First-principles data

Sr2Ge4Te5S (#12) / MACE-MPA-0 (machine-learned potential) (remark: without LO-TO splitting) / ω_max(Γ) 258 cm^-1
In5GaP5As (P3m1), -1% biaxial strain in the (11-20) plane / GFN1-xTB (tight binding) (remark: without LO-TO splitting) / ω_max(Γ) 369 cm^-1
Cd5Hg2S6Se (#44), under uniaxial strain of +2% in the [100] direction / PET-OMat-S (machine-learned potential) (remark: without LO-TO splitting) / ω_max(Γ) 263 cm^-1
ScTaN2O (#46) / GGA-PBEsol (remark: without LO-TO splitting) / ω_max(Γ) 923 cm^-1
Hg2GeSiAs4 (#82), under uniaxial strain of +2% in the [001] direction / r²SCAN (remark: without LO-TO splitting) / ω_max(Γ) 362 cm^-1
wurtzite gallium(III) nitride (#186), (10-10)-plane biaxial strain: +3% / HSE (remark: without LO-TO splitting) / ω_max(Γ) 660 cm^-1 [measured: unstrained GaN (P63mc): highest zone-centre phonon = 692 cm⁻¹ (300 K, inelastic x-ray scattering)]
CsNa2Bi (#59), under uniaxial strain of -0.5% in the [010] direction / r²SCAN (remark: without LO-TO splitting) / ω_max(Γ) 183 cm^-1
CsLiZnF6 (#149), [11-20], [1-100] shear strain component = +3% / GGA-PBEsol (remark: without LO-TO splitting) / ω_max(Γ) 470 cm^-1
strontium hexafluorozirconate (SrZrF6) (#225) / LDA (remark: without LO-TO splitting) / ω_max(Γ) 639 cm^-1
TiNbMn4 (#216) / GGA-PBEsol (remark: without LO-TO splitting) / ω_max(Γ) 370 cm^-1
AlGaSSe2 (#160) / rVV10 (remark: without LO-TO splitting) / ω_max(Γ) 379 cm^-1
lithium indium telluride (LiInTe2) (#156) / GGA-PBEsol (remark: without LO-TO splitting) / ω_max(Γ) 326 cm^-1
Ge4S3Se (#139) / PET-MAD-S 1.6 (machine-learned potential) (remark: without LO-TO splitting) / ω_max(Γ) 194 cm^-1
Cs5H3F2 (C2/m), +1.2% biaxial strain in the (001) plane / r²SCAN (remark: without LO-TO splitting) / ω_max(Γ) 649 cm^-1
CaMg2H6 (#123), under biaxial strain of +2.4% in the (110) plane, other dimensions fixed / GGA-PBEsol (remark: without LO-TO splitting) / ω_max(Γ) 1576 cm^-1
AlB7N8 (P3m1), -0.5% biaxial strain in the (0001) plane / r²SCAN (remark: without LO-TO splitting) / ω_max(Γ) 1282 cm^-1
MgHg3SeTe3 (R3m), on the lattice of MgCd3SeTe3 / r²SCAN (remark: without LO-TO splitting) / ω_max(Γ) 243 cm^-1
Ca2CdZn2Te5 (#119) / PET-MAD-S 1.6 (machine-learned potential) (remark: without LO-TO splitting) / ω_max(Γ) 253 cm^-1
nickel disilicide (NiSi2) (#225) / HSE12s (remark: without LO-TO splitting) / ω_max(Γ) 335 cm^-1
calcium hafnate (CaHfO3) (#161) / GGA-PBEsol (remark: without LO-TO splitting) / ω_max(Γ) 782 cm^-1
CsScTe2 (#194) / PET-MAD-S 1.6 (machine-learned potential) (remark: without LO-TO splitting) / ω_max(Γ) 251 cm^-1
Ag2Cu3 (#166) / EAM (force field) (remark: without LO-TO splitting) / ω_max(Γ) 301 cm^-1
titanium diselenide (TiSe2) (#186) / HSE06+D3(BJ) (remark: without LO-TO splitting) / ω_max(Γ) 352 cm^-1
MgY4Se7 (#8), under uniaxial strain of +3% in the [010] direction, other dimensions fixed / r²SCAN (remark: doubtful: this method may have relaxed the cell to another structure than the given one; without LO-TO splitting) / ω_max(Γ) 243 cm^-1